| formula | symmetry | case | theory | remark | result | lab value |
|---|---|---|---|---|---|---|
| HgCdTe2 | P3m1 | - | optB86b-vdW | - | average DOS within approximately ±0.2 eV of the Fermi level 0.602 states/eV per atom | - |
| CdCuOS | P4/nmm | - | HSE03 | doubtful: it relaxed to a cell whose proportions differ from the given one's by over 8%; without LO-TO splitting | highest-frequency Γ mode without LO–TO splitting 614 cm-1 | - |
| Sr2PtTeO6 | C2/m | - | r2SCAN meta-GGA | - | frequency of the lowest Γ-point optical mode (negative values denote imaginary frequencies) 108.8 cm-1; Tr(κL)/3 at 300 K 8.638 W m⁻¹ K⁻¹; average κL at 300 K (isotopically pure) 8.673 W m⁻¹ K⁻¹ | - |
| ScPt2Pb | Fm-3m | - | SevenNet-l3i5 (machine-learned potential) | - | elastic stiffness constant C11 126.0 GPa; elastic stiffness constant C12 130.0 GPa; elastic stiffness constant C44 21.15 GPa | - |
| In3AlAs4 | I-42m | - | DD-RSH-CAM | - | computed Eg (direct) 0.917 eV | - |
| V6Mo3ZnW2 | Immm | - | r2SCAN meta-GGA | - | average DOS within approximately ±0.4 eV of the Fermi level 0.771 states/eV per atom | - |
| Ge4S2SeTe | R3m | - | DFT (PBEsol) | doubtful: the cell's symmetry or starting geometry may have kept it from a lower structure | volumetric mass density 5.492 g cm⁻³; average nearest-neighbor distance 2.742 angstrom; unit-cell edge length a 3.922 angstrom; c 38.22 angstrom; avg. NN distance at the Ge site (6 neighbors) 2.771 angstrom | - |
| RbMgBiCl6 | P312 | - | DD-PBE0 | - | computed band gap Eg 6.42 eV | - |
| Mg2Cd2SeS3 | P1 | - | rev-vdW-DF2 | doubtful: it includes the strain energy of another functional's geometry | alloy formation enthalpy from the P1 parent compounds MgCdS2 and MgCdSe2 3.039 meV per atom | - |
| PbLa2SnO6 | R3 | - | r²SCAN+rVV10 | - | ΔEf -2.65 eV atom⁻¹ | - |
| TiTaNbIr | F-43m | - | mBEEF | - | average DOS within approximately ±0.2 eV of the Fermi level 0.744 states/eV per atom; average electron speed at the Fermi level 3.728 10⁵ m/s | - |
| Ba2Zn4AlGaIn2 | Amm2 | - | r2SCAN meta-GGA | - | computed band gap Eg 0.00 eV | - |
| Hg6ZnS2Se5 | R3m | - | r²SCAN+SOC | doubtful: it includes the strain energy of another functional's geometry | ΔEf -0.34 eV atom⁻¹ | - |
| TaIrSi | F-43m | uniaxial strain ε = -1.5% along [111] | PET-MAD-S 1.6 (machine-learned potential) | without LO-TO splitting | highest-frequency Γ mode without LO–TO splitting 314 cm-1 | - |
| anti-ReO3 Cu3N | - | +1.6% biaxial strain parallel to (110) | MS-B86bl | - | cell volume per atom 14.0 Å^3/atom | unstrained Cu3N (Pm-3m): volume = 13.87 Å³/atom (diffraction) |
| Mg2Cd3S4Se | R3m | - | DSH | - | computed band gap Eg 2.74 eV | - |
| Bi2OS2 | Cmc21 | - | DFT (PBEsol) | - | ΔEf -0.70 eV atom⁻¹ | - |
| In4GaP2Sb3 | R3m | - | DFT (PBEsol) | - | elastic stiffness constant C44 21.91 GPa; Poisson's ratio from the Hill-averaged bulk and shear moduli 0.295; empirically predicted hardness HV 3.693 GPa; longitudinal sound velocity vl (polycrystalline) 3.955 km s⁻¹; transverse sound velocity vt of the polycrystalline aggregate 2.133 km s⁻¹; θD from the mean sound velocity 229.3 K | - |
| CdInSbSe | R3m | - | DFT (PBEsol) | without LO-TO splitting | highest-frequency Γ mode without LO–TO splitting 186 cm-1 | - |
| Al2NP | Pmn21 | under biaxial strain of +3% in the (001) plane, other dimensions fixed | evGW0@r²SCAN | - | computed band gap Eg 1.45 eV | - |
| ScPd2 | Fddd | - | DFT (PBEsol) | - | ΔEf -0.84 eV atom⁻¹ | - |
| AgTlTe | Pnma | - | WC | - | computed Eg (direct) 0.645 eV | - |
| KO2Cl | Cmcm | - | DFT-LDA | - | computed band gap Eg 1.68 eV | - |
| Cs3Rb5Te4 | Pm | - | SCAN+rVV10 | - | hole eff. mass (directional harmonic avg.) 1.605 m_0; alloy formation enthalpy from the Pnma parent compounds Cs2Te and Rb2Te 13.71 meV per atom | - |